Computed values

With PET-MAD-S 1.6+D3(BJ) (machine-learned potential), we obtain for ordered AlTe0.5Se0.375S0.125 [P3m1] (-3.6% (0001) biaxial strain) a volume of 26.0 Å³/atom.
With PBE+D3(BJ), we obtain for tin ditelluride (SnTe2) [P63mc] a density of 6.798 g/cm³, a mean distance to the nearest neighbour of 3.004 Å, a lattice constant a of 4.196 Å, a lattice constant c of 11.98 Å and a mean distance from the Te site to its 3 nearest neighbours of 3.010 Å.
Calculations on Sc3InAl4N8 [R-3m] with DFT (PBE) yield a density of 4.791 g/cm³, a mean distance to the nearest neighbour of 2.122 Å, a lattice constant a of 6.123 Å, a lattice constant c of 15.04 Å and a mean distance from the In site to its 6 nearest neighbours of 2.265 Å.
With r2SCAN meta-GGA, we obtain for FePdSi4 [R-3m] (-1.5% biaxial strain in the (0001) plane) a volume of 13.9 Å³/atom.
Calculations on ordered InGa0.5Al0.5O3 [Cm] with PBE+D3(BJ) (remark: doubtful) yield a hole mass (harmonic mean over directions) of 0.798 m_e.
With DFT (PBE), we obtain for Ni6InPb [Pmm2] a largest spin moment on one atom of 0.000 μB.
With DFT (PBE), we obtain for TiRu3Al6 [Amm2] a density of states within about 0.2 eV of the Fermi level of 0.419 states/eV per atom.
With DFT (PBE), we obtain for Sr2ZnN2 [I4/mmm] (under biaxial strain of +2% in the (001) plane, other dimensions fixed) (remark: without LO-TO splitting) a highest zone-center phonon of 625 cm-1.
Calculations on Co3AlSnS2 [R-3m] with PET-OMat-S (machine-learned potential) yield a bulk modulus of 113 GPa.
With MACE-MPA-0 (machine-learned potential), we obtain for AgCrS2 [C2/m] (remark: doubtful) a formation energy of -0.49 eV/atom.
With HSE06@PBE, we obtain for ordered Sn1.5GeSi0.5N4 [Pm] (under uniaxial strain of +1.5% in the [100] direction) a theoretical band gap of 1.97 eV.
Calculations on rhenium (Re) [P63/mmc] (under uniaxial strain of +1% in the [0001] direction) with DFT (PBEsol) yield a density of states within about 0.2 eV of the Fermi level of 0.691 states/eV per atom, a mean Fermi velocity of 5.565 10⁵ m/s, an energy relative to the unstrained cell of 2.605 meV/atom and a uniaxial stress, positive in tension of 5.923 GPa.
Calculations on WCoNiSi6 [P3m1] with DFT (PBE) yield a density of states within about 0.2 eV of the Fermi level of 0.278 states/eV per atom.
Calculations on GaB3P4 [Amm2] (Ima2 order) with r2SCAN meta-GGA (remark: doubtful: it includes the strain energy of another functional's geometry) yield an energy relative to the P-43m order of 7.538 meV/atom.
With PET-OMAD-S (machine-learned potential), we obtain for wurtzite AlN [P63mc] a shear modulus (Hill average) of 117.0 GPa, a Young's modulus (Hill average) of 292.1 GPa, an elastic constant C11 of 370.1 GPa, an elastic constant C12 of 130.8 GPa, an elastic constant C13 of 93.82 GPa and an elastic constant C33 of 362.1 GPa. Measurements on AlN (P63mc) find a shear modulus of 130 GPa (polycrystal, ultrasonic), a Young's modulus of 320 GPa (ceramic, hot isostatically pressed), a C11 of 410 GPa (wurtzite, 300 K), a C12 of 140 GPa (hexagonal, single crystal, extracted by fitting measured SAW data, surface acoustic wave velocities), a C13 of 99 GPa (wurtzite, 298 K) and a C33 of 395 GPa (hexagonal, single crystal, 298 K).
Calculations on a freestanding sheet of ordered Al0.5In0.25Ga0.25Te0.25Se0.75 (in-plane strain: -2%, biaxial) with DFT-LDA yield an energy relative to the unstrained cell of 7.234 meV/atom and a mean in-plane stress, positive in tension of -1.898 N/m.
With DFT (PBEsol), we obtain for Rb2MnF6 [Fm-3m] (-1.6% biaxial strain in the (111) plane) a volume of 16.5 Å³/atom. In the lab, unstrained Rb2MnF6 (Fm-3m) shows a volume of 16.64 Å³/atom (diffraction).
Calculations on β-indium(II) selenide [P63/mmc] with r2SCAN+D3(BJ)-ATM yield a bulk modulus of 26 GPa. Measurements on InSe (3-layer polytype, R3m) find a bulk modulus of 24 GPa (single crystal, single-crystal X-ray diffraction under pressure).
Calculations on MnNbAs2 [P-3m1] (+1% (0001) biaxial strain) with MACE-MPA-0 (machine-learned potential) yield an energy relative to the unstrained cell of 0.620 meV/atom and a mean in-plane stress, positive in tension of 0.579 GPa.
With DFT (PBE), we obtain for Cd2ZnS3 [P3m1] an elastic constant C33 of 105.8 GPa, an elastic constant C44 of 17.48 GPa, a Poisson's ratio (Hill average) of 0.341, a longitudinal speed of sound in a polycrystal of 4.354 km/s, a transverse speed of sound in a polycrystal of 2.137 km/s and an elastic Debye temperature of 247.4 K.
Calculations on SrCl2 [Pnnm] with DFT (PBEsol) (remark: without LO-TO splitting) yield a highest zone-center phonon of 230 cm-1.
Calculations on ZrCrCSi [R3m] with PET-OMat-S (machine-learned potential) (remark: without LO-TO splitting) yield a highest zone-center phonon of 596 cm-1.
Calculations on 1T-niobium(IV) selenide (-0.5% (0001) biaxial strain) with PBE+D3(BJ) yield a density of states within about 0.2 eV of the Fermi level of 0.533 states/eV per atom, a mean Fermi velocity of 5.309 10⁵ m/s, an energy relative to the unstrained cell of 0.600 meV/atom and a mean in-plane stress, positive in tension of -0.878 GPa.
With DFT (PBEsol), we obtain for CdZnSeO [I212121] a lowest optical phonon at the zone centre (negative if imaginary) of 44.28 cm⁻¹.